Simulation summary

Q: What does DFT (PBEsol) give for NaLiTaNbO6 (space group R3)?
A: The V/N is 11.3 Å3/atom.

Task: estimate the DFT-LDA result for the (110) surface of cubic K3Sb (space group Fm-3m) (8.7 Å film).
Answer: VBM depth below vacuum 3.08 eV
Experimentally, K3Sb (phase not stated) has an ionisation energy of 2.6 eV (film, effective photoemission threshold of photocathode).

Task: estimate the MACE-MPA-0 (machine-learned potential) result for Co9Cu (space group Amm2) (remark: without LO-TO splitting).
Answer: highest phonon wavenumber at q = 0 (without LO–TO splitting) 255 cm⁻¹

Task: estimate the DFT (PBEsol) result for a (11-20) slab of TiCrC2 (space group R-3m) (8.8 Å thick film).
Answer: work function Φ 4.47 eV

Q: What does PBE0@PBE give for wurtzite GaN (space group P63mc)?
A: The computed energy gap is 3.55 eV.
In experiments on it, the band gap is 3.4 eV (wurtzite, optical).

Q: What does DFT (PBEsol) give for V_{Zn}^0 in Pt2AgZn (space group Pmmm) (biaxial ε∥ = +1% on (100) ≡ {100}_tet, 32 atoms/cell)?
A: The average DOS within approximately ±0.4 eV of the Fermi level is 0.468 states/eV per atom.

Q: What does r2SCAN meta-GGA give for a (10-10) slab of wurtzite CdTe (7.9 Å thick film)?
A: The average distance from each atom to its closest neighbor is 2.769 Å, the z_max − z_min of the slab's atomic positions is 5.918 Å and the shortest interatomic distance is 2.725 Å.

Task: estimate the GLLB-SC result for Sn2GeSeTe2 (space group P3m1).
Answer: harmonic mean of the directional hole effective masses 0.284 m₀

Q: What does r2SCAN meta-GGA give for Si substituting for I (site 1 of 2) in ZnI2O6 (space group P21) (12.5% Si)?
A: The a is 5.301 Å, the unit-cell edge length b is 5.133 Å, the cell parameter along the c axis is 9.425 Å, the mean dopant–neighbour distance over the 3 closest atoms is 1.617 Å and the ΔV_atom/V_atom is -3.450 %.

Q: What does HSE06@PBE give for a (010) slab of Rb4PdPtC4 (space group C2/m) (5.3 Å thick film)?
A: The VBM depth below vacuum is 2.13 eV.

Task: estimate the LAK result for Pb_{Ga}^0 in GaPb3 (space group P63/mmc) (24-site supercell).
Answer: average DOS within approximately ±0.4 eV of the Fermi level 0.536 states/eV per atom

Q: What does DFT (PBEsol) give for V_{N}^0 in Ba3N (space group P-31m) (24-site supercell)?
A: The average DOS within approximately ±0.4 eV of the Fermi level is 1.075 states/eV per atom.

Q: What does PET-OMat-S (machine-learned potential) give for a (110) slab of antifluorite Na2Se (space group Fm-3m) (19.4 Å thick film)?
A: The surface formation energy is 0.32 J m⁻².

Task: estimate the DFT (PBE) result for PtNiGe (space group I-4m2).
Answer: average DOS within approximately ±0.4 eV of the Fermi level 0.374 states/eV per atom

Task: estimate the MACE-MPA-0 (machine-learned potential) result for a (100) slab of BaSrRuO4 (space group I4mm) (9.7 Å thick film).
Answer: surface formation energy 0.94 J m⁻²

Task: estimate the DFT (PBE) result for a (100) slab of Co2NiSi6 (space group I4/mmm) (3.8 Å thick film).
Answer: work function Φ 4.71 eV